Calculations on TaVSe₅ [Pm] (at 2 GPa) with PBE yield a cell volume per atom of 24.1 Å3/atom.
With PET-OMAD-S (machine-learned potential), we obtain for Pt₂Ru₂GeSi₃ [Pm] (+3% biaxial strain in the (001) plane) a cell volume per atom of 14.7 Å3/atom.
Calculations on hcp Ag [P63/mmc] (-1.5% biaxial strain in the (11-20) plane) with rVV10 yield a cell volume per atom of 18.0 Å3/atom. Experiment gives unstrained Ag (P63/mmc) a volume of 17.81 Å³/atom (diffraction).
With vdW-DF-C09, we obtain for CdCl2-type CoCl₂ a cell volume per atom of 18.4 Å3/atom. When CoCl2 (R-3m) is measured, the volume is 21.09 Å³/atom (diffraction).
Calculations on willemite-II Si3N4 [I-43d] (at 15 GPa) with SevenNet-0+D3(BJ) (machine-learned potential) yield a cell volume per atom of 9.1 Å3/atom. In experiments on Si3N4 (P63/m) at ambient pressure, the volume is 10.40 Å³/atom (295 K, diffraction).
With PBE, we obtain for Hf₂ZrGeO₈ [Pmm2] a cell volume per atom of 11.2 Å3/atom.
Calculations on PdFe [P4/mmm] with PBEsol yield a cell volume per atom of 13.1 Å3/atom.
With PET-MAD-S 1.6 (machine-learned potential), we obtain for Sn₂NbTiO₆ [I4mm] (+3% biaxial strain in the (001) plane) a cell volume per atom of 13.2 Å3/atom.
With MACE-MPA-0 (machine-learned potential), we obtain for MgSnO3 [Pca21] a cell volume per atom of 11.3 Å3/atom.
With PBEsol, we obtain for SnGe [P6₃mc] (+2.4% uniaxial strain along [0001]) a cell volume per atom of 29.0 Å3/atom.
Calculations on CSn₂SiO₈ [P3m1] with SevenNet-0 (machine-learned potential) yield a cell volume per atom of 20.8 Å3/atom.
With SevenNet-0 (machine-learned potential), we obtain for Au₃CuSn₄ [C2/m] a cell volume per atom of 22.7 Å3/atom.
Calculations on LiMnTiO₄ [C2/c] with PBE+U yield a cell volume per atom of 10.9 Å3/atom.
With LDA, we obtain for TaV₂W₃ [Cmmm] (+0.75% uniaxial strain along [100]) a cell volume per atom of 14.8 Å3/atom.
Calculations on Ta₂O₅ [C2/m] with r²SCAN yield a cell volume per atom of 17.5 Å3/atom. As measured, Ta2O5 (Pmmm) has a volume of 12.73 Å³/atom (diffraction).
With r²SCAN+rVV10, we obtain for orthorhombic SiS2 [Ibam] a cell volume per atom of 24.2 Å3/atom. Experiment gives it a volume of 24.96 Å³/atom (diffraction).